DFT-r2SCAN predicts that Pd4Ni (space group Immm, No. 71) (lattice fixed to that of Rh4Ni) (remark: without LO-TO splitting) has an ω_max(Γ) of 252 cm-1.

DFT-r2SCAN predicts that MgCd3Pd6Si2 (space group R3m, No. 160) has a DOS within ~0.4 eV of E_F of 0.264 states/eV per atom and a max. Γ phonon freq. (computed cell) of 413.8 cm-1.

r2SCANh gives NaLiCdO2 (space group P3m1, No. 156) (ε_biax = +1.5% in the (11-20) plane) a theoretical direct band gap of 2.175 eV.

DFT (LDA) gives Ge2In2STe4 (space group P-3m1, No. 164) a formation energy per atom of -0.21 eV per atom.

DFT-HSE06 predicts that Na2S (space group Pnma) has a theoretical band-gap energy of 3.21 eV.

DFT-r2SCAN gives TiRu2Al3 (space group P4/mmm, No. 123) (lattice fixed to that of TiCo2Al3) an average nearest-neighbor distance of 2.517 Å and an average distance from the Ru site to its 8 nearest neighbors of 2.487 Å.

DFT-r2SCAN predicts that TiGe2 (space group P6222, No. 180) has a volume of 15.8 Å^3/atom. Measurements on TiGe2 (Fddd) find a volume of 15.97 Å³/atom (diffraction).

DFT-r2SCAN predicts that PbZnSe2 (space group Pmn21, No. 31) has a formation energy per atom of -0.68 eV per atom.

mBEEF predicts that Ti4IrPd (space group P4/mmm, No. 123) has a theoretical band-gap energy of 0.00 eV.

DFT-PBEsol gives MgZrF6 (space group C2/m, No. 12) (remark: without LO-TO splitting) an ω_max(Γ) of 646 cm-1.

HSEsol gives NbGa (space group Cmcm) (-0.5% biaxial strain in the (010) plane) (remark: without LO-TO splitting) an ω_max(Γ) of 317 cm-1.

rVV10 gives AuC2N3 (space group Cmcm, No. 63) a theoretical direct band gap of 2.180 eV.

DFT-PBEsol predicts that Mg3ZnSe4 (space group R-3m, No. 166) has a volume of 19.7 Å^3/atom.

DFT-PBEsol predicts that Ge7Si3 (space group R3m, No. 160) (ε_biax = +2.4% in the (11-20) plane) has a lowest zone-centre optic mode frequency (negative when imaginary) of 50.51 cm-1.

OFR2 predicts that Co3NiTe8 (space group R-3) (remark: doubtful: it includes the strain energy of another functional's geometry) has an excess enthalpy over a mechanical mixture of Pa-3 NiTe2 and Pa-3 CoTe2 of -2.015 meV/atom.

DFT-r2SCAN gives BaPbO3 (space group R3m, No. 160) a theoretical band-gap energy of 0.00 eV.